Calculated properties

orthorhombic LiBH4 by revPBE+D3 -> calculated direct gap E_g^dir 6.90 eV
KAg2SbS3 (P-1, No. 2) by r2SCAN, corrected for spin-orbit coupling -> calculated direct gap E_g^dir 1.99 eV
CsErZnTe3 (Cmcm, No. 63) by r2SCAN+rVV10, corrected for spin-orbit coupling (remark: 4f levels left out) -> calculated direct gap E_g^dir 1.48 eV [experimental value: band gap = 2.12 eV (orthorhombic, approximate)]
Ba3Er2P4S16 (Pbcn, No. 60) by r2SCAN+rVV10 (remark: 4f levels left out) -> calculated direct gap E_g^dir 2.70 eV
Na2CdSnS4 (C2), on the r2SCAN+rVV10 structure by PBE0 -> calculated direct gap E_g^dir 3.65 eV
HgCl (I4/mmm) by r2SCAN+D4 -> calculated direct gap E_g^dir 3.44 eV
zincblende AlAs (F-43m, No. 216), r2SCAN-optimized structure by r2SCAN0 -> calculated direct gap E_g^dir 3.86 eV [experimental value: smallest direct gap = 3.0 eV (zincblende)]
spinel-type K2Zn(CN)4 by SCAN -> calculated direct gap E_g^dir 6.63 eV
zinc-blende GaSb (F-43m) by HSE06, corrected for spin-orbit coupling -> calculated direct gap E_g^dir 0.50 eV [experimental value: band gap = 0.7 eV (sphalerite)]
defect chalcopyrite HgIn2Te4 by RPBE -> calculated direct gap E_g^dir 0.61 eV [experimental value: band gap = 0.86 eV (defect chalcopyrite, 298 K, structure assignment uncertain)]
α-V2O5 (Pmmn), on the r2SCAN+rVV10 structure by r2SCAN0 -> calculated direct gap E_g^dir 4.65 eV [experimental value: smallest direct gap = 2.3 eV (powder, diffuse reflectance)]
Rb(H2SeO3)(HSeO3) (P212121, No. 19) by MS2 -> calculated direct gap E_g^dir 4.48 eV [experimental value: optical gap = 4.84 eV (single crystal, 293 K, optical absorption edge)]
CaB4O7 (P21/c) by LAK -> calculated direct gap E_g^dir 6.21 eV
zircon (ZrSiO4), r2SCAN-optimized structure by QSGW -> calculated direct gap E_g^dir 9.02 eV
monoclinic NiP2 by HSE06 hybrid DFT -> calculated direct gap E_g^dir 1.49 eV [experimental value: optical gap = 0.73 eV (298 K)]
half-Heusler LiCdP by DFT (PBEsol) -> calculated direct gap E_g^dir 0.66 eV [experimental value: band gap = 1.3 eV (half-Heusler)]
ZnSb2O6 (P42/mnm, No. 136), r2SCAN-optimized structure by r2SCAN0 -> calculated direct gap E_g^dir 3.95 eV [experimental value: band gap = 3.35 eV (powder, UV-vis diffuse reflectance)]
Ba3Ho2P4S16 (Pbcn, No. 60) by DFT (PBEsol) (remark: 4f levels left out) -> calculated direct gap E_g^dir 2.26 eV
NaInTe2 (I4/mcm, No. 140), r2SCAN+rVV10 optimized structure by an optimally tuned hybrid with spin-orbit coupling -> calculated direct gap E_g^dir 1.80 eV
Ba2YInTe5 (Cmc21, No. 36), r2SCAN+rVV10 optimized structure by B3LYP -> calculated direct gap E_g^dir 1.73 eV [experimental value: band gap = 1.36 eV (powder, diffuse reflectance)]
schafarzikite (FeSb2O4) by r2SCAN meta-GGA -> calculated direct gap E_g^dir 0.21 eV
cubic BP, r2SCAN-optimized structure by B3LYP -> calculated direct gap E_g^dir 4.85 eV [experimental value: BP (F-43m): smallest direct gap = 4.25 eV (film, photo- and electroreflectance)]
RuGa2 (Fddd, No. 70) by AM05 -> calculated direct gap E_g^dir 1.00 eV
half-Heusler HfNiSn by r2SCAN+rVV10, corrected for spin-orbit coupling -> calculated direct gap E_g^dir 1.16 eV
wurtzite MgTe (P63mc, No. 186), r2SCAN+rVV10 optimized structure by G0W0@r2SCAN -> calculated direct gap E_g^dir 4.12 eV [experimental value: band gap = 3.49 eV (β, wurtzite, direct)]
ScCl3 (R-3, No. 148) by B3LYP (remark: it relaxed far from the starting structure) -> calculated direct gap E_g^dir 5.72 eV
chalcopyrite AgGaSe2 by BEEF-vdW -> calculated direct gap E_g^dir 0.26 eV [experimental value: band gap = 1.8 eV (powder, optical band gap)]
B3 BeTe, r2SCAN-optimized structure by B3LYP -> calculated direct gap E_g^dir 4.97 eV [experimental value: smallest direct gap = 4.1 eV (zinc blende, 300 K, optical reflection)]
B6P (R-3m, No. 166) by HSE06+D3 -> calculated direct gap E_g^dir 3.49 eV
scheelite-type PbWO4 (I41/a, No. 88), r2SCAN-optimized structure by G0W0@r2SCAN -> calculated direct gap E_g^dir 5.18 eV [experimental value: band gap = 3.9 eV (scheelite)]
SbF3 (Ama2, No. 40) by HSE06 hybrid DFT -> calculated direct gap E_g^dir 6.17 eV
CrC6O6 (Pnma, No. 62) by B3LYP (remark: it relaxed far from the starting structure) -> calculated direct gap E_g^dir 5.34 eV